Computed values

When Si0.5Ge0.5 (alloy, amorphous) is measured, the optical gap is 1.43 eV (film, hydrogenated a-Si,Ge:H, about 50 at.% Ge, magnetron sputtered, Tauc plot). According to HSE06@PBE, SiGe (R-3m) has a computed band gap of 1.0 eV.
As measured, AlN (F-43m) has a band gap of 5.34 eV (zincblende). According to PBE0@PBE, AlN (F-43m) has a computed band gap of 5.2 eV.
At the hybrid DFT (HSE06) level, P2OSe2 (P4/nmm) (on the lattice of As2OSe2) shows a computed band gap of 0.0 eV.
At the DFT-PBE level, InGaPAs (P-4m2) (+1.5% biaxial strain in the (001) plane) shows a computed band gap of 0.4 eV.
According to GLLB-SC, a nanosheet of Sb2O2ClBr (+4.8% uniaxial strain in its plane, at right angles to a shortest lattice vector) has a computed band gap of 3.3 eV.
In the lab, HfTiO4 (orthorhombic, Pbcn) shows an optical gap of 3.42 eV (nanostructure, nanocrystalline sputtered film, allowed indirect transition, optical transmission). According to DFT-PBEsol, hafnium titanate (HfTiO4) (C2/m) has a computed band gap of 3.4 eV.
According to PBE0@PBE, InGaAl2O6 (R3) (+2.4% biaxial strain in the (0001) plane) has a computed band gap of 5.0 eV.
At the HSE06@PBE level, Cd2HgZnS4 (P3m1) (P3m1 order with 40% unlike pairs) shows a computed band gap of 1.5 eV.
According to PBE0@PBE, B4N3P (Cm) (+3.6% shear strain between [010] and [100]) has a computed band gap of 3.0 eV.
According to DFT (LDA), HfSiC2 (P3m1) (on the lattice of TiSiC2) has a computed band gap of 0.7 eV.
In experiments on unstrained Cd4HgTe5 (alloy, F-43m), the band gap is 1.05 eV (300 K, optical transmission). According to DFT (LDA), Cd4HgTe5 (I-4) (+2% biaxial strain in the (001) plane) (remark: doubtful: the gap is so narrow that the bands may be crossed or inverted) has a computed band gap of 0.1 eV.
According to HSE06@PBE, Ga4Al3As7 (Cm) (Cm order with 52% unlike pairs) has a computed band gap of 1.8 eV.